{"formula": "rutile (TiO₂)", "xc": "HISS", "remark": "without LO-TO splitting", "top optical phonon [cm⁻¹]": 858, "measured": "highest zone-centre phonon = 828 cm⁻¹ (300 K, polarised Raman)"}